DFT results

At the PBEsol level, ZrO2 (space group Pca21) shows a computed smallest direct gap of 3.955 eV. Experimentally, ZrO2 (monoclinic, P21/c) has a smallest direct gap of 5.3 eV (electron energy loss spectroscopy). According to PET-OMat-S (machine-learned potential), delafossite AgTaN2 (space group R-3m) has a shear modulus (Hill average) of 50.70 GPa, a Young's modulus (Hill average) of 138.6 GPa, an elastic constant C11 of 321.0 GPa, an elastic constant C12 of 84.34 GPa, an elastic constant C13 of 93.70 GPa and an elastic constant C33 of 376.2 GPa.